Simulation summary

nitronium nitrate (dinitrogen pentoxide), under 0.5 GPa pressure by HSE06+D3 → calculated direct band gap 3.128 eV
silver metasilicate [P212121], uniaxial strain ε = +0.8% along [010] by r²SCAN → cell volume per atom 13.5 A^3/atom; vs experiment: unstrained Ag2SiO3 (P212121): volume = 13.35 Å³/atom (diffraction)
LaCmBr3Cl3 [P-6], uniaxial strain ε = +1.5% along [11-20] by r²SCAN → net magnetic moment μ 0.88 Bohr magnetons per atom
Co7 Mo3 Nb1 W2 [R3m], -2.4% (0001) biaxial strain by r²SCAN → a 4.649 Å, unit-cell edge length c 26.30 Å, density ρ 11.75 g/cm3, nearest-neighbor distance averaged over all atoms 2.468 Å, shortest Mo–neighbor distance in the first coordination shell 2.684 Å, first-shell Mo bond distance (max.) 3.008 Å
Al1 Fe3 Ge2 [P6/mmm], spin-paired calculation by WC → calculated band gap 0.00 eV
Hf3 Pt1 Se8 [P-3m1] by rev-vdW-DF2 → cell volume per atom 24.1 A^3/atom
As1 Ba1 Na1 [P-62m] by PBEsol (remark: without LO-TO splitting) → highest phonon wavenumber at q = 0 (without LO–TO splitting) 188 cm-1
Ca3 Sr3 Zn2 [Pmma] by WC (remark: doubtful: it includes the strain energy of another functional's geometry) → enthalpy of formation -0.02 eV per atom
Ti2Fe7 [Fmmm] by PET-OMat-S (machine-learned potential) (remark: without LO-TO splitting) → highest phonon wavenumber at q = 0 (without LO–TO splitting) 408 cm-1
Mn3 Sc1 Ti2 [P4/mmm] by MS-B86bl (remark: doubtful) → net magnetic moment μ 0.57 Bohr magnetons per atom
Pt3 S3 Se1 Te2 [P3m1], P3m1 site ordering, fraction of unlike pairs = 67% by HSE06+D3(BJ) → electronic density of states near the Fermi level (within about 0.4 eV) 0.173 states/eV per atom
Sr4Sb2Se [I4/mmm] by vdW-DF2 → cell volume per atom 41.6 A^3/atom
Cr4 Mo1 Ta1 Ti2 [Pmmm] by optB86b-vdW → calculated band gap 0.00 eV
Cu3 Ni2 Pd2 [R3m] by EAM (force field) → elastic stiffness coefficient c44 36.20 GPa, VRH Poisson's ratio 0.362, isotropic aggregate V_P 4.436 km s⁻¹, transverse sound velocity v_t of the polycrystalline aggregate 2.064 km s⁻¹, Θ_D (elastic) 296.7 K
C3 Nb2 Ti2 [R-3m] by PET-OMat-S (machine-learned potential) → elastic stiffness coefficient c44 57.35 GPa, VRH Poisson's ratio 0.309, isotropic aggregate V_P 7.311 km s⁻¹, transverse sound velocity v_t of the polycrystalline aggregate 3.843 km s⁻¹, Θ_D (elastic) 555.9 K
aluminum diboride [P6/mmm], uniaxial strain ε = +2% along [11-20] by PBEsol → electronic density of states near the Fermi level (within about 0.2 eV) 0.124 states/eV per atom, energy difference ΔE with respect to the unstrained lattice 5.744 meV per atom, σ_uniaxial (tensile > 0) 10.69 GPa